According to GW (G0W0 from PBE), ZrTi3O8 in Pm (+2% uniaxial strain along [100]) has a calculated direct gap E_g,dir of 5.181 eV.

According to WC, monoclinic ordered MnSe0.5Te0.5 in P2/m has a largest atomic spin magnetic moment of 4.289 μ_B.

At the DFT-r2SCAN level, trigonal AuYS2 in P3m1 (remark: doubtful: it includes the strain energy of another functional's geometry) shows a ΔE_f of -1.24 eV atom⁻¹.

According to SevenNet-0 (machine-learned potential), hP12-tungsten diboride in P63/mmc has a V/N of 9.3 A^3/atom. As measured, WB2 (P63/mmc) has a volume of 8.91 Å³/atom (diffraction).

At the PBE+D3 level, tetragonal LiAgIn2Se4 in I-4 shows a CBM effective mass of 0.11 mₑ.

According to PBE+D3(BJ), monoclinic HfPtSe4 in P2/m (-3.6% isotropic strain within the (100) plane) has an energy relative to the unstrained structure of 21.18 meV/atom and an average in-plane stress (σ_xx + σ_yy)/2 (tensile > 0) of -4.166 GPa.

According to DFT-PBEsol, orthorhombic CaCdAsI in Pmm2 has a lattice parameter along the a axis of 4.586 angstrom, a b-axis lattice constant of 4.877 angstrom, a cell length c of 6.661 angstrom, a density ρ of 3.948 g/cm3, a mean NN distance of 2.745 angstrom and a distance from cadmium to the closest atom in its first coordination shell of 2.541 angstrom.

According to revPBE, tetragonal ordered Sr0.5Ca0.5FeO3 in P4/mmm (+3% isotropic strain within the (100) plane) has a net magnetization of 0.74 μB per atom.

At the MACE-MPA-0 (machine-learned potential) level, rhombohedral BiAlO3 in R3c shows a V/N of 11.6 A^3/atom.

At the WC level, rhombohedral Cu3TeS3Cl in R3m ([1-100]–[11-20] shear strain: +1.5%) shows a CBM effective mass of 0.56 mₑ.

At the DFT-PBE level, orthorhombic CrWB2 in Amm2 (biaxially strained by +2.4% in the (100) plane, cell otherwise fixed) shows an electronic DOS in a window of about ±0.2 eV centered on the Fermi energy of 0.625 states/eV per atom and a Fermi-surface average of v_F of 3.919 10⁵ m/s.

According to DFT-PBEsol, orthorhombic WRe3B8 in Imm2 has a ΔE_f of -0.44 eV atom⁻¹.

At the DFT-PBE level, trigonal VCrMo2N4 in P-3m1 (-2.4% isotropic strain within the (0001) plane) (remark: doubtful) shows a lattice parameter along the a axis of 2.738 angstrom, a cell length c of 11.02 angstrom, a density ρ of 8.143 g/cm3, a mean NN distance of 2.066 angstrom, a distance from nitrogen to the closest atom in its first coordination shell of 2.026 angstrom and a distance from nitrogen to the furthest atom in its first coordination sphere of 2.164 angstrom.

According to DFT (LDA), hexagonal ordered In0.5Al0.5N in P-6m2 has a V/N of 12.2 A^3/atom.

According to PBE+D3(BJ), rhombohedral BiSbTe3 in R3m has a ΔE_f of -0.18 eV atom⁻¹.

According to DFT-PBE, orthorhombic K2Ni3SiAs4 in C222 has a net magnetization of 0.00 μB per atom.

At the DFT-PBE level, trigonal Rb2PtC2 in P-3m1 shows a density ρ of 4.764 g/cm3, a mean NN distance of 2.189 angstrom, a lattice parameter along the a axis of 5.479 angstrom, a cell length c of 5.228 angstrom and an avg. NN distance at the Rb site (3 neighbors) of 3.209 angstrom. When Rb2PtC2 (P-3m1) is measured, a = 5.369, c = 5.224 Å (diffraction).

According to HSE03, monoclinic Na8Ti3SnO12 in C2 (at 4 gigapascals) has a calculated bandgap energy of 4.54 eV.

According to DFT-PBE, tetragonal Pb2ZrNbO6 in P4/mmm ([001] axis strained uniaxially by -2.25%) has an electronic DOS in a window of about ±0.2 eV centered on the Fermi energy of 0.363 states/eV per atom and a uniaxial stress σ (positive in tension) of -5.872 GPa.

At the HSE06@PBE level, tetragonal ordered Ba0.5Ca0.5ZrO3 in I-42m shows a calculated direct gap E_g,dir of 5.575 eV.

At the rSCAN level, full-Heusler LiIrGa2 (+3% isotropic strain within the (001) plane) shows an electronic DOS in a window of about ±0.2 eV centered on the Fermi energy of 0.363 states/eV per atom and a Fermi-surface average of v_F of 8.462 10⁵ m/s.

At the r2SCAN+rVV10 level, h-boron nitride in P63/mmc shows a CBM effective mass of 0.54 mₑ.

According to rVV10, rhombohedral InSbSe3 in R3m has a bulk elastic modulus of 38 GPa.

At the DFT-PBEsol level, rhombohedral HfSiC2 in R3m (+1.5% isotropic strain within the (0001) plane) (remark: doubtful) shows a hole conductivity effective mass (directional harmonic mean) of 2.077 mₑ and an energy relative to the unstrained structure of 6.033 meV/atom.

According to PBE+U, tetragonal PbSrTi2O6 in P4mm (remark: doubtful) has a hole conductivity effective mass (directional harmonic mean) of 1.504 mₑ.

At the DFT-PBE level, monoclinic MnFe2CoPd2 in P2/m shows an avg. NN distance at the Pd site (13 neighbors) of 2.752 angstrom.

At the LAK level, trigonal CoPd in P-3m1 shows a net magnetization of 1.16 μB per atom. Experimentally, CoPd (alloy, Fm-3m) has a saturation moment per atom of 1.165 μB (magnetic induction).

At the DFT-PBEsol level, monoclinic ordered RuGe0.5Si0.5 in P21 shows a V/N of 13.5 A^3/atom.

According to HSE06@PBE, tetragonal SrAl2HfO6 in P4/mmm has a calculated bandgap energy of 3.91 eV.

According to MACE-MPA-0 (machine-learned potential), In3AlO6 in R3 (+1% biaxial strain in the (11-20) plane) has a V/N of 12.0 A^3/atom.

According to PBE+U, orthorhombic Li4MnO4 in Cmcm has a lattice parameter along the a axis of 8.161 angstrom, a b-axis lattice constant of 7.178 angstrom and a cell length c of 6.092 angstrom.

At the SevenNet-l3i5 (machine-learned potential) level, orthorhombic LaAu in Cmcm shows a lowest ω_opt(Γ) (< 0 if imaginary) of 36.89 1/cm.